First-principles data

GaIn3N5Sc in R3m
functional: GGA-PBEsol
enthalpy of formation: -0.40 eV/atom

H6NaRb5 in P-62m
functional: r²SCAN
enthalpy of formation: -0.21 eV/atom

CuSnAs2 in I-42d
functional: revTPSS
remark: doubtful: it includes the strain energy of another functional's geometry
enthalpy of formation: 0.07 eV/atom

N2Ti3Zr in Amm2
functional: TM
enthalpy of formation: -1.35 eV/atom

I4Li2Mg in C2/m
functional: HSE
enthalpy of formation: -1.33 eV/atom

CaMgS2 in R-3m
functional: r²SCAN
enthalpy of formation: -2.04 eV/atom

CaLaRu2Sn2 in P4mm
functional: mBEEF
enthalpy of formation: -0.55 eV/atom

Cd3S5Zn2 in I-4m2
functional: HSE
remark: doubtful: it includes the strain energy of another functional's geometry
enthalpy of formation: -0.81 eV/atom

Cu2NaPSe4 in I-42m
functional: PET-MAD-S 1.6+D3(BJ) (machine-learned potential)
enthalpy of formation: -0.42 eV/atom

Pb2S3Sr in Immm
functional: LDA
enthalpy of formation: -1.18 eV/atom

Ag5CaIn in I-4m2
functional: LAK
enthalpy of formation: -0.12 eV/atom

Mg3Zr in P4/mmm
functional: r²SCAN+rVV10
remark: doubtful: it includes the strain energy of another functional's geometry
enthalpy of formation: 0.00 eV/atom

C2MoSi in P3m1
functional: r²SCAN+SOC
enthalpy of formation: 0.11 eV/atom

HfAu4 in I4/m
functional: GGA-PBEsol
enthalpy of formation: -0.45 eV/atom

post-perovskite CaO3Pt
functional: LDA
remark: doubtful: it includes the strain energy of another functional's geometry
enthalpy of formation: -1.96 eV/atom

Te2V in P-6m2
functional: LDA
remark: doubtful: it includes the strain energy of another functional's geometry
enthalpy of formation: -0.24 eV/atom

InTlSe2 in R3m
functional: r²SCAN
enthalpy of formation: -0.50 eV/atom

D019 Ir3W
functional: BEEF-vdW
enthalpy of formation: -0.34 eV/atom

ScZn3 in Pm-3m
functional: MACE-MPA-0 (machine-learned potential)
enthalpy of formation: -0.27 eV/atom

CdCuZr in P-6m2
functional: MACE-MPA-0 (machine-learned potential)
enthalpy of formation: -0.07 eV/atom

AlLaSi in I41md
functional: LDA
enthalpy of formation: -0.70 eV/atom

In4Te3 in R-3m
functional: HSE
enthalpy of formation: -0.31 eV/atom
expt.: In4Te3 (Pnnm): formation enthalpy -235.5 kJ/mol (powder, 298.15 K, bomb calorimetry of the reaction with Te to InTe)

ScIn2AlN4 in Cmmm
functional: GGA-PBEsol
enthalpy of formation: -0.66 eV/atom

AlAs2In2Sb in Cm
functional: rev-vdW-DF2
enthalpy of formation: -0.21 eV/atom